Calculated properties

- YAlO3 in Pm-3m, on the lattice of LaAlO3: r²SCAN computed band-gap energy 3.3 eV
- W3MoSe4Te4 in Pm: rev-vdW-DF2 computed minimum direct band gap 0.917 eV
- InGaNSb in R3m: PET-OMat-S (machine-learned potential) cell volume per atom 22 A^3/atom
- Co2NiAl in Pmmm, on the lattice of Co2PtAl: GGA-PBEsol net magnetization 0.7 Bohr magnetons per atom
- VS2, isolated sheet, +3% uniaxial strain in its plane, at right angles to a shortest lattice vector, other dimensions held: GGA-PBEsol density of states within about 0.2 eV of the Fermi energy 0.781 states/eV per atom, 2D uniaxial stress σ (positive in tension) 2.796 N/m
- Zn4S2SeTe in R3m: PET-OMAD-S (machine-learned potential) (remark: without LO-TO splitting) highest-frequency Γ mode without LO–TO splitting 331 1/cm
- WSi3C4 in P3m1: PET-OMAD-S (machine-learned potential) cell volume per atom 11 A^3/atom
- HfZrSe4, isolated sheet: DFT-LDA conduction band minimum below the vacuum level 5.4 eV
- Na5LiSe6 in P-62m, at 6 GPa: optB86b-vdW computed band-gap energy 0.0 eV
- HfTa3NbC5 in I4mm, +1.5% biaxial strain in the (100) plane: SevenNet-l3i5 (machine-learned potential) E_strain 8.505 meV per atom, direction-averaged in-plane stress σ_ip (positive for tension) 7.733 GPa
- WMo3S8 in Imm2, -1.2% biaxial strain in the (010) plane: GFN1-xTB (tight binding) (remark: doubtful: it relaxed to a cell whose proportions differ from the given one's by over 8%) cell volume per atom 17 A^3/atom
- WSSe, sheet: revPBE (remark: doubtful) ionization energy 5.0 eV
- CoIr2Si6 in P-3m1, -2% uniaxial strain along [1-100]: GGA-PBE (remark: doubtful: the cell may not be fully relaxed) d_min(Si–first shell) 2.289 angstrom
- Ti2TaNbN4 in P2/m: r2SCAN+rVV10 density of states within about 0.2 eV of the Fermi energy 0.419 states/eV per atom
- Fe2OS in C2/m: SCAN (remark: doubtful: it includes the strain energy of another functional's geometry) formation energy from the elements -0.8 eV atom⁻¹
- SnSiGe2 in R3m: PET-OMAD-S (machine-learned potential) cell volume per atom 25 A^3/atom
- Na2TaNbO6 in R-3, -3% uniaxial strain along [0001], other dimensions held: GGA-PBE (remark: doubtful) hole eff. mass (directional harmonic avg.) 3.438 mₑ
- hcp Zn in P63/mmc, +2% uniaxial strain along [0001], other dimensions held: r²SCAN density of states within about 0.2 eV of the Fermi energy 0.182 states/eV per atom, uniaxial normal stress (compression negative) 2.703 GPa
- Pb2SnSeTe2 in Imm2: mBJ computed minimum direct band gap 0.612 eV
- SnGeSi in Pmm2, +1.5% uniaxial strain along [001]: GGA-PBEsol cell volume per atom 26 A^3/atom
- γ-GaSe in R3m, +1% biaxial strain in the (0001) plane: optB88-vdW cell volume per atom 27 A^3/atom; vs expt.: unstrained GaSe (P63/mmc): volume 24.24 Å³/atom (diffraction)
- LaIr3Ge2 in P6/mmm, +1.5% uniaxial strain along [1-100]: AM05 density of states within about 0.2 eV of the Fermi energy 0.329 states/eV per atom, E_strain 3.356 meV per atom, uniaxial normal stress (compression negative) 4.042 GPa
- SrAl2ZrO6 in Imm2: RPBE (remark: doubtful) hole eff. mass (directional harmonic avg.) 1.311 mₑ
- ScInN2 in P4/mmm, +2% uniaxial strain along [001]: SevenNet-0 (machine-learned potential) E_strain 3.009 meV per atom, uniaxial normal stress (compression negative) 3.879 GPa
- CrPbO4 in Cmmm, -1% biaxial strain in the (001) plane: GGA-PBEsol unit-cell parameter a 6.609 angstrom, length of lattice vector b 6.654 angstrom, cell parameter along the c axis 3.159 angstrom, mass density 7.726 g/cm³, average nearest-neighbour interatomic distance 1.940 angstrom, d_min(Pb–first shell) 2.135 angstrom; vs expt.: unstrained CrPbO4 (crocoite, P21/c): density 6.12 g/cm³
- InS, isolated sheet, +3.2% uniaxial strain in its plane, at right angles to a shortest lattice vector: DFT-LDA ionization energy 6.5 eV
- GaAlPSb in Pmm2, +2% biaxial strain in the (010) plane: GGA-PBEsol computed band-gap energy 0.0 eV
- BaSrZr2O6 in Amm2: GGA-PBEsol (remark: doubtful) hole eff. mass (directional harmonic avg.) 1.253 mₑ
- AlN in Fm-3m, +1.6% biaxial strain in the (111) plane: PBE+D4 E_strain 9.273 meV per atom, direction-averaged in-plane stress σ_ip (positive for tension) 10.95 GPa
- Li5SbO5 in C2/m: HSE06@PBE computed band-gap energy 4.8 eV
- W4SSe7 in Pm, +1% biaxial strain in the (001) plane: PBE+D3(BJ) unit-cell parameter a 5.709 angstrom, length of lattice vector b 3.297 angstrom, cell parameter along the c axis 12.68 angstrom, mass density 9.185 g/cm³, average nearest-neighbour interatomic distance 2.509 angstrom, d_min(W–first shell) 2.416 angstrom
- orthorhombic tridymite (SiO2) in C2221, +1.5% uniaxial strain along [100]: PET-MAD-S 1.6 (machine-learned potential) cell volume per atom 15 A^3/atom; vs expt.: unstrained SiO2 (C2221): volume 15.08 Å³/atom (diffraction)